Crystal  Symmetry  System  expt.  Functional  Remark  Result
ZrMoSe3Te  P3m1  -2.4% biaxial strain in the (0001) plane, other dimensions held  -  r2SCAN+rVV10  -  mean distance to the nearest neighbour 2.638 Å; shortest distance from Te to its first shell of neighbours 2.925 Å; longest distance from Te to its first shell of neighbours 2.925 Å
VErO3  Pm-3m, no. 221  -  -  HSEsol  doubtful  magnetic moment 0.20 μB/atom
MoWO6  P21, no. 4  -  -  PBE  -  volume 14.4 Å³/atom
hexagonal-diamond germanium  -  (10-10) plane strained biaxially by -0.8%  unstrained Ge (4-layer polytype, P63/mmc): highest zone-centre phonon 299 cm⁻¹ (powder, Raman)  optB86b-vdW  doubtful: the k-mesh, or the interpolation on it, may be too coarse; without LO-TO splitting  highest zone-center phonon 282 cm-1